1. Se1 Te2 in P63mc, #186, +3% uniaxial strain along [1-100], other dimensions held: GW (G0W0 from r²SCAN) calculated band gap 0.55 eV
2. ZrSn2Te6 in P-31m: DFT (LDA) volume 30.2 Å³/atom
3. I1 K1 O6 Sr2 in R-3, #148, -0.75% biaxial strain in the (11-20) plane: DD-RSH-CAM calculated band gap 7.13 eV
4. As1 Ba1 H1 Hg1 in P4/nmm, #129: HSE03 (remark: doubtful: it relaxed to a cell whose proportions differ from the given one's by over 8%) calculated band gap 0.00 eV
5. Co1 V1 in Pm-3m, #221: HSEsol volume 11.8 Å³/atom
6. GaS in R3m, +3% biaxial strain in the (0001) plane, other dimensions held: r²SCAN+D3(BJ) calculated band gap 1.58 eV; vs observed: GaS (3-layer polytype, R3m): band gap = 2.53 eV (nanostructure, optical)
7. Al2 Ba1 Hg2 Sc1 in P-3m1, #164: DFT (PBEsol) bulk modulus 58 GPa
8. Ba2 La1 Nb1 O6 in C2/m, #12: PET-MAD-S 1.6 (machine-learned potential) (remark: without LO-TO splitting) top optical phonon 746 cm-1
9. P2 Se1 in C2/m, #12: r²SCAN+D3(BJ) volume 23.7 Å³/atom
10. Bi1 Ga1 O4 in Cmmm, #65: PBEsol+D3(BJ) energy of formation -1.36 eV/atom
11. Au1 Be1 O4 V1 in I-4, #82, on the lattice of BeAgVO4: DFT (PBEsol) (remark: without LO-TO splitting) top optical phonon 849 cm-1
12. Sr3GeO in Imma: DFT (r2SCAN) hole mass (harmonic mean over directions) 0.130 m_e, highest zone-centre vibration of the computed cell 348.6 cm⁻¹